Simulation summary

Tm4S3 [Pm-3m]; linear response in r2SCAN; electron-phonon coupling λ: 0.58
LaRh₃O₆ [#12]; HSE06; calculated band gap: 3.38 eV
Na₁₄Ho₁₃F₅₃ [#1]; r2SCAN0 (remark: 4f moments left out); net magnetic moment: 0.00 μB/atom
(010)-oriented SnGeO₄ surface [#13]; r2SCAN; surface energy: 1.45 J/m2
InGa₃N₄ [#8]; HSE06; calculated band gap: 2.18 eV; vs experimental value: InGa3N4 (alloy, P63mc): band gap 2.55 eV (film, 105 nm, 295 K, optical transmission)
W₄Re₂CN [#187]; r2SCAN; formation energy: -0.06 eV/atom
CrHfAsO₆ [#163]; r2SCAN+U; largest atomic moment: 2.40 μB; magnetisation: 0.00 T; lead of parallel spins over the best other order: -7 meV per magnetic atom
Rb₃CuO₂ [#92], temperature: 300; Boltzmann equation in PET-MAD, on a structure that the potential relaxed and DFT didn't; mean width of the phonons, as a share of their frequency, at 300 K by the Boltzmann equation in a learned potential: 20.60 %
Zn₂SiAs₃ [#44]; r2SCAN; bulk modulus: 71 GPa
CaBi₂O₄ [#1]; r2SCAN; bulk modulus: 31 GPa
wurtzite cadmium selenide; a photodiode's simulation (drift-diffusion, with HSE06's gap and carriers and r2SCAN+rVV10's spectrum); bandwidth-efficiency product: 0.00 GHz; quantum efficiency at 850 nm: 0.00 %
GaSn₂Ge₂ [#82], start: r²SCAN; G0W0@r2SCAN; lifetime of electrons at 2 eV by G0W0: 28.0 fs; inelastic mean free path of electrons at 2 eV by G0W0: 18.1 nm; lifetime of holes at 2 eV by G0W0: 3.1 fs; inelastic mean free path of holes at 2 eV by G0W0: 1.6 nm; inelastic mean free path of electrons at 5 eV by G0W0: 1.8 nm